First-principles data

Calculations on Sc3InAlN5 [I4mm] with PET-MAD-S 1.6 (machine-learned potential) yield an average volume per atom of 11.1 Å3/atom. Calculations on B1 ZnO with vdW-DF-cx yield an average volume per atom of 9.9 Å3/atom. Measurements on ZnO (P63mc) find a volume of 11.80 Å³/atom (diffraction).